Simulation summary

[HSE06@PBE] K2NiF4-type Sr2ZrO4: calculated band gap = 5.14 eV
[HSE06@PBE] InAl5P2As4 (Pmm2), +2.4% biaxial strain in the (010) plane: calculated band gap = 1.80 eV
[LDA] Li2CdSnSi2 (R3m), on the lattice of Li2CdSnGe2: calculated band gap = 0.00 eV
[HSE03] marcasite iron disulfide (#58): calculated band gap = 2.04 eV
[PBEsol] Ag3Cu3Sn2 (Pm), -0.8% uniaxial strain along [001]: calculated band gap = 0.00 eV
[PBE+D3(BJ)] c-boron phosphide: calculated band gap = 1.32 eV [experimental value: band gap = 2.0 eV (300 K)]
[LDA] CuAsSe2 (P-4m2): calculated band gap = 0.00 eV
[HSE06@PBE] Ga4Se3S (P3m1): calculated band gap = 1.67 eV
[r2SCAN+rVV10] Bi2S2Te (#109): calculated band gap = 1.39 eV
[PBEsol] TiNb4CN4 (C2/m), +1% uniaxial strain along [100]: calculated band gap = 0.00 eV
[PBEsol] Lu2YAlO6 (#87): calculated band gap = 2.90 eV
[PBE] Pb3Ti2SnO9 (#8), -3% uniaxial strain along [001], other dimensions held: calculated band gap = 2.23 eV
[PBE0@PBE] ZnO (zinc oxide), +5.4% shear strain between [1-100] and [0001]: calculated band gap = 3.11 eV [experimental value: unstrained ZnO (P63mc): band gap = 3.35 eV (300 K)]
[PBEsol] In2Ga3Sb5 (#44), -3.6% uniaxial strain along [100], other dimensions held: calculated band gap = 0.00 eV [experimental value: unstrained Ga0.6In0.4Sb (alloy, F-43m): band gap = 0.4 eV (polycrystal, 300 K, electrical and optical)]
[r2SCAN] HfTaTiO6 (#44) (remark: doubtful: the run may have ended in a false, metastable or unconverged electronic or spin state): calculated band gap = 0.00 eV
[PBE+D4] GaBP2 (#160), +2% biaxial strain in the (0001) plane: calculated band gap = 0.63 eV
[HSE06] LiIO3 (P63), +3% uniaxial strain along [0001], other dimensions held: calculated band gap = 4.73 eV [experimental value: unstrained LiIO3 (P63): band gap = 4.0 eV (298 K)]
[PBE] CdZn3S2Se2 (#35): calculated band gap = 1.18 eV
[PBEsol] La2TaNbO8 (#5): calculated band gap = 3.67 eV
[PBE] Zn4S3Se (#156), at 3 GPa: calculated band gap = 1.79 eV
[PBE] W3Ag (#10), -3% uniaxial strain along [010], other dimensions held: calculated band gap = 0.00 eV
[PBEsol] Ni (nickel) (#229), at 4.5 GPa: calculated band gap = 0.00 eV [experimental value: Ni (Fm-3m) at ambient pressure: band gap = 0 eV (a metal, no gap)]
[HSE06@PBE] Cs2SrZnBr6 (#87): calculated band gap = 3.96 eV
[HSE06@PBE] LaYGa2O6 (#155), at 15 GPa: calculated band gap = 6.02 eV